First-principles data

Calculations on Co2Al5 [#194] (-1.5% isotropic strain within the (0001) plane) with GGA-PBEsol yield a density of states within about 0.4 eV of the Fermi level of 0.271 states/eV per atom, an energy relative to the unstrained cell of 5.752 meV/atom and a mean in-plane stress, positive in tension of -4.603 GPa. With AM05, we obtain for MgZn2-type HfAl2 (+3% isotropic strain within the (0001) plane) (remark: doubtful: the average over energy may be far from the value at the Fermi level itself, and can even change the other way) a density of states within about 0.4 eV of the Fermi level of 0.419 states/eV per atom. Calculations on BaHfNi4Al6 [#191] (ε_[1-100] = -2%, uniaxial) with GGA-PBEsol yield a density of states within about 0.4 eV of the Fermi level of 0.568 states/eV per atom, an energy relative to the unstrained cell of 1.977 meV/atom and a uniaxial stress, positive in tension of -2.537 GPa. Calculations on Ti2GeSi3 [C222] with LDA (VWN) yield a density of states within about 0.4 eV of the Fermi level of 0.374 states/eV per atom. With GGA-PBEsol, we obtain for CrFePt2P2 [#189] a density of states within about 0.4 eV of the Fermi level of 0.627 states/eV per atom, a spin polarisation near the Fermi level of -32.08 % and a largest spin moment on one atom of 2.519 μB. Calculations on WVO4 [P21/c] with GGA-PBE yield a density of states within about 0.4 eV of the Fermi level of 0.554 states/eV per atom, a spin polarisation near the Fermi level of 27.16 % and a largest spin moment on one atom of 1.812 μB. Calculations on SrFeO2 [P4/mmm] (spins ferromagnetic) with DFT-LDA yield a density of states within about 0.4 eV of the Fermi level of 0.474 states/eV per atom, a spin polarisation near the Fermi level of -59.22 % and a largest spin moment on one atom of 2.240 μB. Experiment gives SrFeO2 (P4/mmm) an ordered moment of 3.6 μB (for Fe, at 10 K, by neutron diffraction, on a powder). Calculations on NbWTi2O8 [#6] with r²SCAN yield a density of states within about 0.4 eV of the Fermi level of 0.412 states/eV per atom.